Calculated properties

In experiments on CsPbI3 (Pnma), the formation enthalpy is -538.9 kJ/mol (solution calorimetry in DMSO).
Task: estimate the r2SCAN+rVV10 result for delta-CsPbI3 in Pnma.
Answer: ΔEf -1.20 eV per atom